DFT results

| crystal | space group | case | method | volume [Å³/atom] | experimental value |
|---|---|---|---|---|---|
| KLaTi2O6 | Amm2 | - | DFT-r2SCAN | 12 | - |
| trigonal VMo3S4Se4 | P3m1, no. 156 | (0001) biaxial strain, ε = +0.5% | PBE+D3(BJ) | 18 | - |
| cubic Ni2CuO4 | Fd-3m, no. 227 | (001) biaxial strain, ε = -0.8% | DFT-PBEsol | 9 | - |
| monoclinic ordered Cd0.25Zn0.75Se0.5Te0.5 | Pm, no. 6 | (001) biaxial strain, ε = -2.4% | DFT-r2SCAN | 26 | - |
| monoclinic Ge3Si8C | Cm, no. 8 | - | DFT-r2SCAN | 20 | - |
| orthorhombic Ga2InN2Sb | Imm2, no. 44 | (001) biaxial strain, ε = -2% | MACE-MPA-0 (machine-learned potential) | 17 | - |
| Hg3SO6 | P3121 | - | r2SCAN+D3(BJ) | 15 | Hg3SO6 (P31): volume = 14.37 Å³/atom (diffraction) |
| monoclinic K4Sb3Br3 | Cm, no. 8 | - | DFT-PBEsol | 36 | - |
| rhombohedral NiCoC4 | R-3m, no. 166 | - | PET-OMat-S (machine-learned potential) | 8 | - |
| tetragonal SrNa2GeS4 | I-42m, no. 121 | - | PET-MAD-S 1.6 (machine-learned potential) | 24 | SrNa2GeS4 (R3c): volume = 23.15 Å³/atom (296 K, diffraction) |
| trigonal ordered W0.75Mo0.25S1.75Se0.25 | P3m1, no. 156 | (0001) biaxial strain, ε = +1% | PBE+D3(BJ) | 18 | - |
| WMoS2Te2 | P-6m2 | at 4 GPa | r2SCAN+rVV10 | 20 | - |
| hexagonal TaC | P6_3/mmc, no. 194 | - | DFT-PBEsol | 13 | TaC (Fm-3m): volume = 11.04 Å³/atom (diffraction) |
| monoclinic GaSc2N3 | Cm, no. 8 | - | DFT-PBEsol | 13 | - |
| Cs2AgSbCl6 double perovskite | Fm-3m | - | PET-OMat-S (machine-learned potential) | 32 | volume = 30.32 Å³/atom (213 K, diffraction) |
| trigonal Ge2SiC | P3m1, no. 156 | pressure: 4 GPa | PET-OMat-S (machine-learned potential) | 17 | - |
| MoSi3C4 | P3m1 | - | DFT-PBE | 11 | - |
| tetragonal ordered Sn0.2Si0.3Ge0.5 | I-4m2, no. 119 | (001) biaxial strain, ε = +1.2% | DFT-PBEsol | 24 | - |
| beta-BiKS2 | - | - | DFT-PBEsol | 27 | volume = 27.18 Å³/atom (293 K, diffraction) |
| cubic ordered Sc0.75In0.25N | Pm-3m, no. 221 | (001) biaxial strain, ε = -1.6% | CHGNet 0.3.0+D3(BJ) (machine-learned potential) | 11 | - |
| B2 CoFe | Pm-3m | - | DFT-PBE | 11 | volume = 11.66 Å³/atom (diffraction) |
| tetragonal TiSiS4 | P-4m2, no. 115 | - | r2SCAN+rVV10 | 22 | - |
| tetragonal CaLi2I4 | P-42m, no. 111 | - | DFT-PBEsol | 39 | - |
| EuGa4Al8 | I4/mmm | - | PBE+U | 19 | - |